DFT results

β-tellurium trioxide | DFT-PBE | volume 12.2 Å³/atom; vs measured: volume = 11.35 Å³/atom (diffraction)
Sn4SiC3 [P3m1] | DFT-PBEsol | volume 17.3 Å³/atom
Ga2TeSe [R3m] | PBE+D3(BJ) | volume 27.2 Å³/atom
Co4NiSi10 [Immm], at 4 gigapascals | DFT-r2SCAN | volume 12.3 Å³/atom